First-principles data

With DFT-LDA, we obtain for monoclinic Ti2NbVO8 [C2/m] (at 1.5 GPa) a DOS within ~0.4 eV of E_F of 0.402 states/eV per atom, a DOS spin polarization near E_F of 64.96 % and a largest atomic spin magnetic moment of 1.192 μB. With GGA-PBEsol, we obtain for tetragonal CrB [I4_1/amd] (-0.5% uniaxial strain along [100]) (remark: doubtful) an avg. transverse strain ε_T of 0.118 %. Calculations on orthorhombic W3Re [Immm] (+1.5% uniaxial strain along [001]) with MACE-MPA-0 (machine-learned potential) yield a frequency of the lowest Γ-point optical mode (negative values denote imaginary frequencies) of 96.19 cm-1. With PET-OMAD-S (machine-learned potential), we obtain for delta-Ni3Sb (+2% uniaxial strain along [001]) an energy relative to the unstrained structure of 2.170 meV/atom and a stress along the uniaxial loading direction (positive for tension) of 2.832 GPa. Calculations on tetragonal PdMn [P4/mmm] with BLYP (remark: doubtful: it includes the strain energy of another functional's geometry) yield an E_f of -0.2 eV per atom. Calculations on SrCaPt3O8 [R3m] with MACE-MPA-0 (machine-learned potential) yield a bulk modulus B of 112 GPa. With LAK, we obtain for orthorhombic WTaSi2 [Pmc2_1] (remark: doubtful: it includes the strain energy of another functional's geometry) an E_f of -0.1 eV per atom. Calculations on rhombohedral Mg3CdSnSiO8 [R3m] with r2SCAN+D3(BJ)-ATM (remark: doubtful) yield a hole effective mass m_h* harmonically averaged over directions of 1.715 m₀. Calculations on trigonal Mo2SSe3 [P3m1] (+1.2% uniaxial strain along [0001]) with PET-OMAD-S+D3(BJ) (machine-learned potential) yield a volume per atom of 18 A^3/atom. With GW (G0W0@PBEsol), we obtain for trigonal In2Ga2SSe3 [P3m1] a calculated E_g^dir of 0.984 eV. Calculations on cubic Na2Cd3Se4 [P-43m] with PET-OMat-S (machine-learned potential) yield a Voigt–Reuss–Hill shear modulus of 11.31 GPa, an E_VRH of 30.38 GPa, an elastic stiffness constant C11 of 46.76 GPa, an elastic stiffness constant C12 of 25.19 GPa and an elastic stiffness constant C44 of 11.67 GPa. With PW91, we obtain for monoclinic Mg3Zn5O8 [Pm] (+2% uniaxial strain along [001], other dimensions held) a m_e* of 0.24 m₀. With GGA-PBE, we obtain for Hf2Ta2Fe2C [I-4m2] a volume per atom of 15 A^3/atom. Calculations on rutile CoF2 with r2SCANh yield a calculated E_g^dir of 3.722 eV and a largest atomic spin magnetic moment of 2.774 μB. Measurements on CoF2 (P42/mnm) find an ordered moment of 2.57 μB (for Co, at a low temperature). With rVV10, we obtain for orthorhombic SnGeSe2 [Pmc2_1] (-4.5% uniaxial strain along [100]) an energy relative to the unstrained structure of 8.021 meV/atom and a stress along the uniaxial loading direction (positive for tension) of -2.142 GPa. Calculations on CaTaO3 [Pm-3m] (-0.75% uniaxial strain along [110]) with SevenNet-l3i5 (machine-learned potential) yield a volume per atom of 13 A^3/atom.